compound; space group; system; theory; remark; result; measured
kesterite-type Cu2ZnGeS4; -; Ir replacing Zn (IrZn), site fraction 1/4; r²SCAN; -; "unit-cell edge length a 5.302 angstrom; lattice parameter c 10.55 angstrom; average bond length at the dopant site (4 nearest neighbors) 2.324 angstrom; volume change per atom 0.089 %"; -
orthorhombic C1 N4 V2 W3; Amm2, no. 38; O replacing N (O_N) (site 3 of 4), site fraction 1/20; BEEF-vdW; doubtful: the average over energy may be far from the value at the Fermi level itself, and can even change the other way; DOS near E_F (about ±0.4 eV) 0.422 states/eV per atom; -
orthorhombic Lu1 Zn2; Imma, no. 74; -; PBEsol; -; DOS near E_F (about ±0.2 eV) 0.531 states/eV per atom; -
orthorhombic Nb2 Re1 Se8 W1; Pmm2, no. 25; In replacing Re (InRe), site fraction 1/4; r2SCAN+D3(BJ); doubtful; substitution energy E_sub -0.15 eV; -
Bi1 Si1 Te3; -; two-dimensional crystal; mTASK; -; CBM depth below vacuum 3.17 eV; -
tetragonal Au1 In3 Ti4; P4/mmm, no. 123; Al replacing In (AlIn) (site 2 of 2), site fraction 1/12; PBEsol; -; DOS near E_F (about ±0.4 eV) 0.938 states/eV per atom; -
Bi2S3O12; C2/c; -; r²SCAN; -; "unit-cell edge length a 17.42 angstrom; unit-cell parameter b 6.807 angstrom; lattice parameter c 8.348 angstrom; β angle of the conventional unit cell 101.5 °"; a = 17.338, b = 6.778, c = 8.31 Å (X-ray powder diffraction, on the paper's own axes)
hexagonal Co2 Ir1 Ni1; P-6m2, no. 187; (11-20) surface plane, 6.5 Å thick film; LDA; -; vacuum work function 4.61 eV; -